Computed values

With PBE, we obtain for TiW [Cmmm, no. 65] (ε_biax = -2% in the (001) plane) a theoretical band gap of 0.00 eV.
Calculations on A-type Y2O3 [P-3m1] (-0.5% biaxial strain in the (0001) plane) with HSE06@PBE yield a theoretical band gap of 5.93 eV. In the lab, unstrained Y2O3 (Ia-3) shows a band gap of 5.5 eV.
Calculations on Y4Bi2NbSbO14 [C2/m] with PBE0 yield a theoretical band gap of 3.87 eV.
With r²SCAN+rVV10, we obtain for D023 ZrAl3 [I4/mmm] (at 10 GPa) a theoretical band gap of 0.00 eV. In experiments on ZrAl3 (tetragonal, I4/mmm) at ambient pressure, the band gap is 0 eV (a metal, no gap).
Calculations on γ-Ag₃SI with PBE+D3(BJ) yield a theoretical band gap of 0.57 eV. In the lab, Ag3SI (β, Pm-3m) shows an optical gap of 1.11 eV (298 K, annealed, photoacoustic spectroscopy).
With PBE, we obtain for AlGaAs2 [Cm] (Cm order with 56% unlike pairs) a theoretical band gap of 0.97 eV.
Calculations on Cu₂AgSn [Fm-3m, no. 225] (ε_biax = +2.25% in the (001) plane) with PBEsol yield a theoretical band gap of 0.00 eV.
With HSE06, we obtain for AgAl₅S₈ [F-43m, no. 216] (at p = 12 GPa) a theoretical band gap of 2.53 eV.
With PBE, we obtain for LaTiFe₄Si₄ [C2/m, no. 12] (ε_[010] = -1.5%, uniaxial) a theoretical band gap of 0.00 eV.
Calculations on LaAgOSe [P3m1] with r²SCAN yield a theoretical band gap of 0.28 eV.
Calculations on LiAlSn2P4 [I-4] (at 6 GPa) with PBE yield a theoretical band gap of 1.34 eV.
With HSE06, we obtain for an isolated sheet of Sc₂Ge₂Se₅ (+2% equibiaxial in-plane strain) a theoretical band gap of 1.17 eV.
Calculations on NaSnP [P6₃mc, no. 186] with r²SCAN yield a theoretical band gap of 0.88 eV. In the lab, it shows a band gap of 0.95 eV (powder, diffuse reflectance).
With SCAN, we obtain for GeI₄ [P-43m, no. 215] (lattice fixed to that of SnI₄) a theoretical band gap of 1.25 eV.
Calculations on Ti3GaN4 [Pm-3m] with LDA yield a theoretical band gap of 0.00 eV.
Calculations on Sr₂ZrPbO₆ [P4/mmm, no. 123] (lattice fixed to that of Ba₂ZrPbO₆) with r²SCAN yield a theoretical band gap of 2.23 eV.
Calculations on MnFeAs [P-62m] with PBE yield a theoretical band gap of 0.00 eV.
With HSE06@PBE, we obtain for InGa₇Te₈ [P3m1, no. 156] a theoretical band gap of 0.66 eV.
Calculations on Ni₃GeSi₂ [Pmm2, no. 25] with revTPSS yield a theoretical band gap of 0.00 eV.
With rVV10, we obtain for Mn2PdZn [P4/mmm] a theoretical band gap of 0.00 eV.
Calculations on CaS [Fm-3m, no. 225] (lattice fixed to that of CaSe) with GW (G₀W₀@PBE) yield a theoretical band gap of 4.57 eV. When unstrained CaS (NaCl type, Fm-3m) is measured, the band gap is 4.43 eV (single crystal, 2 K, indirect, X conduction band to Gamma valence band).
Calculations on Ni3Pb2S2 [R-3m] (+1.5% biaxial strain in the (0001) plane) with HSE06 yield a theoretical band gap of 0.00 eV.
With PBEsol, we obtain for GeScSbSe₄ [I-4m2, no. 119] (remark: doubtful: the gap is so narrow that the bands may be crossed or inverted) a theoretical band gap of 0.02 eV.
With GW (G₀W₀@PBEsol), we obtain for cubic BaZrO₃ (ε_biax = +1.5% in the (001) plane) a theoretical band gap of 4.67 eV. In experiments on unstrained BaZrO3 (cubic perovskite, Pm-3m), the band gap is 5.3 eV.
Calculations on beta-Ga2Se3 [Cc] (-2.25% biaxial strain in the (001) plane, other dimensions held) with HSE06@PBE yield a theoretical band gap of 2.03 eV. In the lab, unstrained Ga2Se3 (Cc) shows a band gap of 2.28 eV (optical absorption edge).
Calculations on Ge₂Si [P-3m1, no. 164] with HSE06 yield a theoretical band gap of 1.08 eV.
With HSE06@PBE, we obtain for Ca₄PSbO [I4mm, no. 107] (lattice fixed to that of Ca₄AsSbO) a theoretical band gap of 2.04 eV.
With PBEsol, we obtain for Sc₃InN₄ [Cmmm, no. 65] (ε_biax = +2.4% in the (001) plane) a theoretical band gap of 0.60 eV.
With PBEsol, we obtain for ThB12 [Fm-3m] (+2.4% biaxial strain in the (111) plane) a theoretical band gap of 0.00 eV.
With PBE+D3(BJ), we obtain for NbMo₃S₇Se [P3m1, no. 156] (at p = 2 GPa) a theoretical band gap of 0.00 eV.
Calculations on CdZn2SeTe2 [P3m1] with GW (G₀W₀@PBEsol) yield a theoretical band gap of 0.79 eV.
With PBE, we obtain for CdZnS2 [P3m1] (-3.6% uniaxial strain along [0001], other dimensions held) a theoretical band gap of 1.49 eV.